At the r2SCAN level, HfSiC2 (R3m, No. 160) (+2% uniaxial strain along [0001]) shows a lattice constant a of 3.284 Å, a lattice constant c of 17.01 Å, a density of 7.232 g/cm³, a mean distance to the nearest neighbour of 1.979 Å, a shortest distance from Hf to its first shell of neighbours of 2.102 Å and a longest distance from Hf to its first shell of neighbours of 2.250 Å.
According to PBEsol, TiSi2C3 (I-4m2, No. 119) (+1% biaxial strain in the (001) plane) has a lattice constant a of 3.175 Å, a lattice constant c of 13.47 Å, a density of 3.426 g/cm³, a mean distance to the nearest neighbour of 1.922 Å, a shortest distance from Si to its first shell of neighbours of 1.898 Å and a longest distance from Si to its first shell of neighbours of 1.921 Å.
According to r2SCAN, cuprite Cu2O (at 16 GPa) has a lattice constant a of 4.118 Å, a density of 6.806 g/cm³, a mean distance to the nearest neighbour of 1.783 Å, a shortest distance from O to its first shell of neighbours of 1.783 Å, a longest distance from O to its first shell of neighbours of 1.783 Å and a change in volume of -9.491 %. Experiment gives Cu2O (Pn-3m) at ambient pressure a = 4.27 Å. Experiment gives Cu2O (cubic, Pn-3m) at ambient pressure a density of 6 g/cm³ (298 K).
According to PBEsol, A15 Mo3Os (Pm-3n, No. 223) has a lattice constant a of 4.942 Å, a density of 13.15 g/cm³ and a mean distance to the nearest neighbour of 2.544 Å. Experiment gives it a = 4.969 Å (β-W type, at 25 at.% Os) and a density of 13.1 g/cm³ (approximate).
At the PBEsol level, the Ti-Ag-Al compound TiAgAl2 (I-4m2, No. 119) shows a lattice constant a of 3.887 Å, a lattice constant c of 8.454 Å, a density of 5.453 g/cm³ and a mean distance to the nearest neighbour of 2.748 Å.
According to PBEsol, tetragonal PbTiO3 (at 5 GPa) has a lattice constant a of 3.872 Å, a lattice constant c of 3.979 Å, a density of 8.436 g/cm³, a mean distance to the nearest neighbour of 2.014 Å, a shortest distance from Pb to its first shell of neighbours of 2.550 Å and a longest distance from Pb to its first shell of neighbours of 2.752 Å. In experiments on PbTiO3 (P4mm) at ambient pressure, the density is 7.78 g/cm³ (ceramic). In experiments on PbTiO3 (tetragonal perovskite, P4mm) at ambient pressure, a = 3.904, c = 4.15 Å (298 K).
At the PBEsol level, cooperite (PtS) shows a lattice constant a of 3.473 Å, a lattice constant c of 6.069 Å, a density of 10.30 g/cm³ and a mean distance to the nearest neighbour of 2.306 Å. Measurements on it find a = 3.48, c = 6.11 Å (tetragonal, X-ray diffraction) and a density of 10.254 g/cm³ (cooperite, 298 K, X-ray diffraction).
At the PBEsol level, alpha-Zr shows a lattice constant a of 3.183 Å, a lattice constant c of 5.117 Å, a density of 6.746 g/cm³, a mean distance to the nearest neighbour of 3.150 Å and a shortest distance from Zr to another atom of 3.150 Å. Measurements on Zr (P63/mmc) find a = 3.23, c = 5.14 Å (α) and a density of 6.5 g/cm³ (α).
At the PBEsol level, CdSe (Cmc21) shows a lattice constant a of 4.310 Å, a lattice constant b of 7.459 Å, a lattice constant c of 7.031 Å, a density of 5.624 g/cm³, a mean distance to the nearest neighbour of 2.636 Å and a mean distance from Se to its 4 nearest neighbours of 2.638 Å. In the lab, CdSe (hexagonal, P63mc) shows a density of 5.655 g/cm³ (single crystal, 298 K).
At the PBEsol level, zinc oxide (ZnO) (F-43m, No. 216) (at 12 GPa) shows a lattice constant a of 4.446 Å, a density of 6.150 g/cm³, a mean distance to the nearest neighbour of 1.925 Å, a shortest distance from O to its first shell of neighbours of 1.925 Å, a longest distance from O to its first shell of neighbours of 1.925 Å and a change in volume of -6.742 %. In experiments on ZnO (zinc-blende, F-43m) at ambient pressure, a = 4.47 Å. In experiments on ZnO (zincite, P63mc) at ambient pressure, the density is 5.68 g/cm³ (specific gravity).
According to PBEsol, potassium lithium selenide (KLiSe) (P4/nmm, No. 129) (-0.75% biaxial strain in the (110) plane) has a lattice constant a of 4.450 Å, a lattice constant c of 7.133 Å, a density of 2.940 g/cm³, a mean distance to the nearest neighbour of 2.845 Å, a shortest distance from K to its first shell of neighbours of 3.288 Å and a longest distance from K to its first shell of neighbours of 3.328 Å. In experiments on unstrained KLiSe (P4/nmm), a = 4.517, c = 7.241 Å (Guinier X-ray powder diffraction).
According to PBEsol, zinc-blende GaP (F-43m) has a lattice constant a of 5.439 Å, a density of 4.157 g/cm³ and a mean distance to the nearest neighbour of 2.355 Å. In the lab, GaP (F-43m) shows a = 5.45 Å (zincblende, table headed low temperature) and a density of 4.138 g/cm³ (zincblende, 298 K).